Calculated properties

Within TPSSh, MgCdSSe (P3m1) (at 2 GPa) is found to have a calculated energy gap of 2.31 eV. CsKNb2O6 (R3m) was studied in HSE12s, where its calculated energy gap equals 4.40 eV. Within LC-ωPBE, Y2C3N6 (C2/m) (+2.4% biaxial strain in the (001) plane, other dimensions held) is found to have a calculated energy gap of 8.77 eV. Within HSE12s, Mg2Ga (P4/nmm) (on the lattice of Mg2Si) is found to have a calculated energy gap of 0.00 eV. Within hybrid DFT (HSE06), In2AlGaAs2Sb2 (Pm) is found to have a calculated energy gap of 0.59 eV. Sn4GeSi3 (Cm) was studied in optB88-vdW (remark: doubtful: the gap is so narrow that the bands may be crossed or inverted), where its calculated energy gap equals 0.09 eV. Within hybrid DFT (HSE06), Cs3KAu2AsP (Pm) (under biaxial strain of -2% in the (001) plane) is found to have a calculated energy gap of 1.36 eV. Within r²SCAN0, MgCd2Se2Te (Cm) (same cell size and shape as MgZn2Se2Te) is found to have a calculated energy gap of 3.21 eV. Within hybrid DFT (HSE06), Na2CuGaF6 (C2/m) is found to have a calculated energy gap of 4.27 eV. SrCaY4Ag4Au2 (Imm2) was studied in HISS, where its calculated energy gap equals 0.00 eV. zircon lutetium vanadate was studied in DD-r²SCANH, where its calculated energy gap equals 5.46 eV. In the lab, it shows an optical gap of 3.76 eV (at an unstated temperature, by optical absorption, on a single crystal). Mg3ZnAl3Ge2 (P-62m) was studied in DFT (r2SCAN), where its calculated energy gap equals 0.00 eV. β-krypton(II) fluoride was studied in DD-r²SCANH, where its calculated energy gap equals 7.44 eV. aluminium phosphide (AlP) (P42/mnm) was studied in DFT (LDA), where its calculated energy gap equals 1.65 eV. As measured, AlP (F-43m) has a band gap of 2.45 eV (300 K). K2TiCl2I4 (C2/m) was studied in GW (G₀W₀@PBEsol), where its calculated energy gap equals 2.55 eV. Sn2GeSi (Pmm2) (at 0.5 GPa) was studied in hybrid DFT (HSE06), where its calculated energy gap equals 0.00 eV.